{"compound": "rhombohedral MgAl2Se4", "space_group": "R-3m, rhombohedral", "method": "DFT-HSE06", "calculated energy gap [eV]": 2.09}
{"compound": "rhombohedral Mg5SiSb2", "space_group": "R-3m, rhombohedral", "method": "DFT-HSE06", "calculated energy gap [eV]": 0.71}
{"compound": "GeTe3I2", "space_group": "R-3m", "method": "DFT-HSE06", "calculated energy gap [eV]": 1.10}
{"compound": "α-LiAlO2", "space_group": "R-3m", "method": "r2SCANh", "calculated energy gap [eV]": 8.50}
{"compound": "monoclinic RbZnPO4", "space_group": "P2_1, monoclinic", "method": "DFT-HSE06", "calculated energy gap [eV]": 5.74}
{"compound": "monoclinic NbSbO4", "space_group": "Cc, monoclinic", "method": "r2SCAN+rVV10", "calculated energy gap [eV]": 2.86, "expt.": "NbSbO4 (Pna21): band gap 3.1 eV (powder)"}
{"compound": "hexagonal HgIn2Se2", "space_group": "P-6m2, hexagonal", "method": "DFT-HSE06", "calculated energy gap [eV]": 1.28}
{"compound": "triclinic Tc4O11F6", "space_group": "P-1, triclinic", "method": "r2SCAN+rVV10", "calculated energy gap [eV]": 1.30}
{"compound": "monoclinic Li4Ge3Te6", "space_group": "C2, monoclinic", "method": "DFT-HSE06", "calculated energy gap [eV]": 1.07}
{"compound": "cubic LiZnSb", "space_group": "F-43m, cubic", "method": "DFT-HSE06", "calculated energy gap [eV]": 1.17}
{"compound": "Na4HgP2", "space_group": "R-3m", "method": "DFT-HSE06", "calculated energy gap [eV]": 1.60}
{"compound": "Nb5W", "space_group": "P4/mmm", "method": "DFT-r2SCAN", "calculated energy gap [eV]": 0.00}
{"compound": "rhombohedral YOF", "method": "DD-r2SCANH with spin-orbit coupling", "calculated energy gap [eV]": 8.24, "expt.": "band gap 7.2 eV (powder)"}
{"compound": "triclinic NiSe6Br2", "space_group": "P-1, triclinic", "method": "DFT-HSE06", "calculated energy gap [eV]": 1.78}
{"compound": "cubic CuZnP", "space_group": "F-43m, cubic", "method": "DFT-HSE06", "calculated energy gap [eV]": 0.70}
{"compound": "rhombohedral Sr2PdTiO6", "space_group": "R-3, rhombohedral", "method": "DFT-HSE06", "calculated energy gap [eV]": 3.45}